Compound	Space group	Case	Method	Result	measured
tetragonal Pd7Al	I4/mmm	-	PET-OMAD-S (machine-learned potential)	elastic constant C44 84.09 GPa; Poisson's ratio (Hill average) 0.378	-
rhombohedral CsRhSe2	R-3m	-	MACE-MPA-0 (machine-learned potential)	lowest optical phonon at the zone centre (negative if imaginary) 56.77 cm⁻¹	-
orthorhombic Cu2HgSiO4	Pmn2_1	-	r2SCAN	density 7.260 g/cm³; mean distance to the nearest neighbour 1.805 Å; lattice constant a 6.488 Å; lattice constant b 5.174 Å; lattice constant c 5.720 Å; mean distance from the O site to its 4 nearest neighbours 2.059 Å	-
trigonal Ca2NiPtO6	P-3m1	-	mBEEF	formation energy -1.76 eV per atom	-
Pd3In2Sn3	R-3m	-	WC	formation energy -0.16 eV per atom	-
C24H12	P21/c	at 4 GPa	HSE06+D3	volume 8.1 Å³ per atom	C24H12 (P21/c) at ambient pressure: volume 9.92 Å³/atom (diffraction)
tetragonal LaPdPtGe2	I-4m2	fixed CaPdPtGe2 cell	PBEsol+DMFT	calculated band gap 0.00 eV	-
triclinic C7H3ClN2O2	P-1	+0.8% [010] uniaxial strain	HSE06+D3	longest distance from O to its first shell of neighbours 1.221 Å	-